{"compound": "H2O2-mediated oxidation of the SiGe model compound Ge(SiH3)F2–H at the Ge–H bond in water", "system": "3 further explicit waters, etchant at 1 mol/L, multistep oxidation", "method": "ωB97M-V/SMD//B3LYP-D4", "remark": "this method missed its lab check", "relative Gibbs energy of the pre-reactive complex (25 °C, separated reactants as zero) [kJ mol⁻¹]": 20.1, "free energy of the adduct intermediate relative to the isolated reactants at 25 °C [kJ mol⁻¹]": 45.7, "free energy of the product complex with respect to the isolated reactants at 25 °C [kJ mol⁻¹]": -365.5}
{"compound": "adsorbed CH2NH on W(110)", "method": "optB88-vdW//rev-vdW-DF2", "remark": "the same calculation in rev-vdW-DF2 missed its lab check on binding energies", "adsorption Gibbs free energy ΔG_ads(T, p) at T = 200 °C and p = 10 Pa, harmonic approximation [eV]": -1.39, "adsorption Gibbs free energy ΔG_ads(T, p) at T = 300 °C and p = 10 Pa, harmonic approximation [eV]": -1.12, "adsorption Gibbs free energy ΔG_ads(T, p) at T = 400 °C and p = 10 Pa, harmonic approximation [eV]": -0.85}
{"compound": "an adlayer of dmpd on Ru(0001)", "system": "1.59 nm² cell, dmpd: 2,4-dimethylpentadienyl", "method": "rev-vdW-DF2", "remark": "lies above a mixture of thinner and denser layers in rev-vdW-DF2", "Φ at 3.1 adsorbates per nm² [eV]": 3.57, "mean Bader partial charge summed over each adsorbate, at 3.1 adsorbates per square nanometer [e]": -0.59}
{"compound": "Cu substituting for one Mo atom 2.3 Å beneath the stepped Mo(321) surface", "method": "RPBE on rescaled rev-vdW-DF2 geometries", "remark": "the same calculation in rev-vdW-DF2 missed its lab check on pure metals", "formation energy of substitutional Cu on the Mo site (referenced to the elemental solids) [eV]": 1.21, "impurity segregation energy, E(this site) − E(same site type 4.0 Å deep) [eV]": 0.14}
{"compound": "α-cristobalite SiO2(101) with 4.9 single silanols per nm²", "system": "band of the Si-O stretch of OH bonded to Si (mixed with the motion of the slab's own bonds; the higher in wavenumber of 2 such; one mode per cell) at the reacting site after the step O-H* + HfCp(NMe2)3 → O-Hf(C5H5)(NMe2)2* + HNMe2, 1.6 nm² cell", "method": "r²SCAN+rVV10", "remark": "the product may have lower forms", "avg. bond length (stretching bonds) [angstrom]": 1.609, "Cartesian harmonic force constant k coupling the two atoms along their bond [eV/Å²]": 27.8, "fraction of the band's vibrational character from the assigned motion [%]": 62}
{"compound": "TiO2 (anatase, 8 f.u.) with Ti partially replaced by 1 In and 1 Ta", "system": "lowest arrangement found, stress-free, space group P-42m, the ideal anatase cell's axes a ≤ b", "method": "DFT-LDA", "remark": "not checked against measurements; functionals disagree on whether it's polar; its symmetry isn't settled; includes local shifts around the defects", "ionic polarization P_ion (nominal charges) [μC/cm2]": 0.0}
{"compound": "SrPdSi", "space_group": "P213", "system": "r2SCAN structure", "method": "LAK + Boltzmann transport with a constant relaxation time", "remark": "the same calculation in r2SCAN missed its lab check on Hall coefficients for a constant mean free path", "ordinary Hall effect (OHE) coefficient at 295 K (weak field, negative for electrons) [×10⁻¹⁰ m³/C]": 13.2}
{"compound": "the gas-phase reaction SiH(NMe2)3 + H2O → Si(NMe2)3(OH) + H2", "method": "ωB97M(2)//PBE0-D3(BJ)", "enthalpy of reaction at 298 K [kJ mol⁻¹]": -102.3}
{"compound": "SrTiO3 crystallized in a perovskite lattice", "system": "(111) film clamped to the lattice of LaNiO3, space group C2/m, pseudocubic axes a ≤ b ≤ c, single domain at 0 K and fixed strain", "method": "DFT (PBEsol)", "remark": "the same calculation in r2SCAN+rVV10 missed its lab check; omits the quantum motion that keeps real SrTiO3 non-polar", "large-signal εr (E ⊥ film plane, ±1 MV/cm)": 240, "out-of-plane polarization change ΔP⊥ under an applied field of 1 MV/cm [μC/cm2]": 21.20, "energy-storage density W at 1 MV/cm normal to the film [J/cm³]": 7.52}
{"compound": "heavily Si-doped GaN (P6₃mc) at a doping level of 9.2×10²⁰ cm⁻³ (2.08% of N replaced)", "system": "periodic array of neutral dopants, at the undoped r2SCAN lattice, no spin-orbit coupling", "method": "r2SCAN meta-GGA", "remark": "not checked against measurements; one dopant per cell can't show mixed charge states", "number of free carriers per dopant atom in the host bands": 0.00}
{"compound": "CaPdPb", "space_group": "P-62m", "expt.": "a = 7.845, c = 3.883 Å (diffraction)", "method": "r2SCAN meta-GGA", "lattice parameter a [angstrom]": 7.891, "unit-cell parameter c [angstrom]": 3.884}
{"compound": "zinc-blende-type AlN alloyed with Sc at a cation fraction of 41.7%", "system": "stress-free, one quasi-random Al28Sc20N48 cell", "method": "DFT-LDA", "remark": "not checked against measurements", "total energy difference with respect to the wurtzite phase [meV per formula unit]": 154.1}
{"compound": "surface reaction Ta(HI)(NH)I* → Ta(NH)I* + HI* on the N termination of ε-phase TaN(10-11)", "method": "optB88-vdW//rev-vdW-DF2", "remark": "this method puts whole depositions too far uphill", "reaction energy E_rxn, non-interacting separate adsorbates [eV]": -0.27}
{"compound": "Rh(CH3)(PF3)2* → Rh(PF3)2* + CH3* on Rh(111)", "method": "optB88-vdW//rev-vdW-DF2", "remark": "the same calculation in rev-vdW-DF2 missed its lab check; DFT didn't follow the whole path", "ETS − EIS, with the adsorbed reactant as initial state [eV]": 0.23}
{"compound": "fluorinated rutile TiO2(110), with 5.2 terminal F and 5.2 bridging F per nm²", "system": "etch step *TiF2 + *O + HF(g) + HF(g) → *TiF2-F + *O-H + HF(g) (HF splitting its H-F bond over TiF2 and O, with a second HF as the proton's relay), at a site where one Ti atom starts bonded to O at 1.86, O at 1.90, O at 1.90, O at 2.02, F at 1.97, F at 1.97 Å, 1.15 nm² cell", "method": "r²SCAN+rVV10", "remark": "sensitive to the slab's thickness; the surface is metastable, as it has a lower form", "d(Ti–F) of the new bond in the product [angstrom]": 1.75, "d(O–H) of the new bond in the product [angstrom]": 0.98}
{"compound": "the aqueous cleavage of the Si-O bond of Si(OSiH3)2F-OSiH3 (a cluster model of SiO2) by two HF", "system": "3 further explicit waters, etchant at 1 mol/L, its parts already together, associative path", "method": "ωB97M-V/C-PCM//B3LYP-D4", "remark": "this method missed its lab check; the change with temperature is unreliable", "base-10 logarithm of the per-bond Eyring rate in s⁻¹ at 80 °C and a pre-associated etchant concentration of 1 mol L⁻¹": 0.0}
{"compound": "HfO2 in the tetragonal P42/nmc structure with Ca replacing 9.38% of the cations, charge-balanced by vacancies on 4.69% of the O sites", "system": "stress-free, one quasi-random Hf29Ca3O61 cell", "method": "HSE06 hybrid DFT", "remark": "not checked against measurements; the tetragonal cell is distorted, and is tetragonal only on average; nearer to cubic than to tetragonal", "shortest cell edge in the pseudocubic setting [angstrom]": 5.114, "pseudocubic lattice parameter bpc, with apc ≤ bpc ≤ cpc [angstrom]": 5.118, "maximum pseudocubic lattice parameter [angstrom]": 5.122}
{"compound": "a-InGaZnO4 obtained at a quenching rate of 3 K ps⁻¹", "system": "Zn atom (with a share of the trapped electrons; neighbours O at 2.01, 2.02 and 2.04 Å; nearest metal In at 2.65 Å; 1.52 Å from the defect) at an O vacancy (charge 0; the missing O was bonded to 2 In, 1 Ga and 1 Zn; nearest metals Zn at 1.5 Å, In at 1.9 Å, Ga at 2.1 Å, In at 3.0 Å and Ga at 3.6 Å)", "method": "r2SCAN meta-GGA", "remark": "such values missed their lab check; a learned potential made the glass; includes a lasting rearrangement of the glass", "zinc-67 quadrupolar coupling C_Q [MHz]": 20.9, "asymmetry parameter of the nuclear quadrupole interaction": 0.34}
{"compound": "LuPd2Si2", "space_group": "I4/mmm", "system": "(101) top surface, current in that plane and perpendicular to [010], single crystal with fully diffuse surfaces", "method": "r²SCAN + a Boltzmann size-effect model", "remark": "not checked against measurements; its bulk resistivity comes from a calculation that missed its lab check", "electrical resistivity as a 5 nm thin film at 295 K [micro-ohm cm]": 18.1, "electrical resistivity as a 10 nm thin film at 295 K [micro-ohm cm]": 14.6, "electrical resistivity as a 20 nm thin film at 295 K [micro-ohm cm]": 12.8}
{"compound": "cerium-doped ZrO2, antipolar orthorhombic phase (Pbca), dopant concentration 6.25% of cation sites", "system": "clamped to the polar phase's (111) plane at -3% biaxial strain, in its own lowest orientation, one quasi-random Zr30Ce2O64 cell", "method": "r²SCAN+rVV10", "average QTAIM atomic charge of Ce [e]": 2.40, "average QTAIM atomic charge of Zr [e]": 2.68, "average QTAIM atomic charge of O [e]": -1.33}
{"compound": "transition state of the gas-phase silylation Rh(hfac)(CO)2 + Si2H6 → Rh(SiH3)(CO)2 + SiH3OC(CF3)(CHC(CF3)(O))", "system": "singlet path, step 2 of 2; hfac: hexafluoroacetylacetonate", "method": "ωB97X-D3(BJ)", "r(Rh–O) of the scissile bond [angstrom]": 2.09, "bond order (Mayer) of the Rh–O bond broken on going from reactants to products": 0.26, "Si–Si distance (breaking bond) [angstrom]": 2.99, "MBO of the breaking Si–Si bond": 0.15, "Rh–Si distance (bond formed in the reaction) [angstrom]": 2.35, "MBO of the Rh–Si bond that forms in the reaction": 0.81}
{"compound": "bixbyite In2O3", "space_group": "Ia-3", "system": "Ga on In's site, S6-symmetric In site, charge +2", "method": "r2SCAN meta-GGA", "remark": "rough, as an atom is too loosely held to be harmonic", "smallest eigenvalue of the on-site force-constant matrix of Ga [eV/Å²]": 7.2, "on-site IFC of Ga (intermediate axis) [eV/Å²]": 22.5, "maximum principal value of the onsite force-constant tensor Φii of the gallium atom [eV/Å²]": 24.2}
{"compound": "diamond (C)", "system": "Ar_{i} migration, path: the lowest for long-range travel, charge 0", "method": "DFT (PBEsol)", "remark": "the same calculation in r2SCAN missed its lab check", "ΔVm (> 0 if the migration barrier rises under compression) [Å^3]": 1.0, "minimum ∂Em/∂ε_biax over orientations, (001) plane, tensile strain positive [meV/%]": -129, "biaxial strain sensitivity of the activation energy for migration, (001) plane, tension positive, signed maximum over orientations [meV/%]": 105, "min. dE_m/dε over orientations (uniaxial stress ∥ [110], tensile ε > 0) [meV/%]": -284, "upper limit over orientations of the slope of hopping barrier versus tensile strain, uniaxial loading along [110] [meV/%]": 343}
{"compound": "isolated Cu⁰–Bi⁰ atom pair", "system": "lowest electronic state found, head-on collision, by centre-of-mass energy", "method": "scalar-relativistic CCSD(T)", "remark": "not checked against measurements; lacks spin-orbit coupling, which matters here", "r_min(E = 1 eV) [angstrom]": 1.922, "r_min(E = 3 eV) [angstrom]": 1.819, "r_min(E = 10 eV) [angstrom]": 1.630, "r_min(E = 30 eV) [angstrom]": 1.411, "r_min(E = 100 eV) [angstrom]": 1.150}
{"compound": "PtAl", "space_group": "P213", "system": "free-standing (111) slab, 1.69 nm thick,, 24 atomic layers, unlike faces with the top one Pt-terminated and cut 0.87 Å above the next Al layer", "method": "PBEsol on rescaled r²SCAN geometries", "remark": "this method missed its lab check on elements' work functions", "electron work function W, mean of the top and bottom sides [eV]": 4.75}
{"compound": "amorphous HfO2 with 6.7 OH/nm²", "system": "reaction C5H13O3Si* + H2 → C5H14O3Si + H* at a full inhibitor layer of trimethoxy(propyl)silane (bound by Si(nPr)(OMe)3 + H* → SiC5H13O2* + CH4O; 2.5 per nm²), 1.19 nm² cell, gas at 10 Pa", "method": "transition-state theory on ωB97M-V//r²SCAN+rVV10", "remark": "r2SCAN+rVV10 missed its lab check on layers' densities and losses; one patch of a glass that a learned potential made; the reference surface relaxed to a lower form; with estimated vibrations", "activation energy from the local Arrhenius slope for gaseous product desorption at 250 °C [eV]": 1.04, "base-10 logarithm of the product desorption rate constant in s⁻¹ at 250 °C": 11.4}
{"compound": "silicon (100)-(2×1) surface with one NH2 group and one hydrogen atom per dimer and the groups lined up on one side of the row", "system": "band of the antisymmetric N-H stretch of NH2 bonded to Si (one mode per cell) at the reacting site after the step N-H* + SiMe3(NMe2) → N-SiMe3* + HNMe2, 1.2 nm² cell", "method": "DFT (PBEsol)", "remark": "not checked against measurements; the product may have lower forms", "IR intensity per cell with the field normal to the surface [km/mol]": 1.9}
{"compound": "the reaction CH3N(CH)CCH* → CH3NCCH* + CH* on Al/Co-terminated CoAl(110)", "method": "harmonic transition-state theory on RPBE//rev-vdW-DF2", "log10(k1/s⁻¹), forward step, T = 200 °C": 6.9, "log10(k1/s⁻¹), forward step, T = 300 °C": 7.9, "log10(k1/s⁻¹), forward step, T = 400 °C": 8.7, "300 °C reverse rate constant per site at unit coverages, log10(k/s⁻¹)": 6.7}
{"compound": "CH3OH_ad → CH3O_ad + H_ad on IrSi (011) (Si-terminated, axes b < a < c)", "method": "rev-vdW-DF2", "remark": "not checked against measurements", "reaction energy E_rxn, non-interacting separate adsorbates [eV]": -0.77}
{"compound": "polar orthorhombic (Pca21) HfO2 with Lu on 3.12% of the cation sites and Ta on 3.12% of the cation sites", "system": "stress-free, one quasi-random Hf30LuTaO64 cell, single domain, axis 1 the long one and 3 along the polarization as counted from fluorite", "method": "HSE06 hybrid DFT", "remark": "not checked against measurements", "d33 piezoelectric coefficient [pm/V]": -1.6, "d31 piezoelectric coefficient [pm/V]": -4.3, "d32 piezoelectric coefficient [pm/V]": -1.4, "d15 piezoelectric coefficient [pm/V]": -3.5, "d24 piezoelectric coefficient [pm/V]": 5.6, "thin-film piezoelectric coefficient d33,f along c, substrate-clamped [pm/V]": -3.18}
{"compound": "gas-phase reaction MoOF4 + SiH3OH → Mo(OSiH3)(OH)F4", "system": "second reactant: a molecular model of a lone silanol, in its smallest model; surface modeled: silica", "method": "r²SCAN-D4//ωB97X-D3(BJ)", "remark": "not checked against measurements", "ΔH_rxn at 298 K [kJ mol⁻¹]": -5.3}
{"compound": "interstitial hydrogen in amorphous indium tin zinc oxide (In:Sn:Zn = 3:1:2)", "system": "charge +1, as a hydroxyl whose O is bonded to In at 2.15 Å, In at 2.22 Å, with the next O 1.61 Å from H", "method": "r2SCAN meta-GGA", "remark": "a learned potential made the glass; this method's wavenumbers just missed their lab check", "harmonic vibrational frequency of the O-H stretch [cm⁻¹]": 3152, "d(O–H) [angstrom]": 0.991, "QB(H) [e]": 0.61}